First-principles data

| crystal | space group | system | functional | calculated band gap E$_{g}$ [eV] | expt. |
|---|---|---|---|---|---|
| N | Immm | pressure: 4.5 GPa | HSE06+D3(BJ) | 8.37 | N2 (Pa-3): optical gap 8.5 eV (film, 6 K, VUV absorption) |
| MgPb$_{2}$Se$_{4}$Sn | P2/m | +2.25% [010] uniaxial strain | HSE | 0.19 | - |
| Br$_{3}$Hg | C2 | - | LDA | 1.74 | - |
| AlBiO3 | C2/m | -1% biaxial strain in the (001) plane | GW (G₀W₀@r2SCAN) | 3.99 | - |